formula & space group & functional & remark & calculated E$_g$ (direct) [eV] & experiment \\
\hline
Hf$_2$ZrSe$_5$Te & Cm, no. 8 & optB88-vdW & doubtful: the gap is so narrow that the bands may be crossed or inverted & 0.182 & - \\
α-cristobalite SiO2 & P41212 & PBE0@PBE & - & 8.173 & SiO2 (P42/mnm): optical gap 8.75 eV (single crystal, 290 K, optical absorption threshold) \\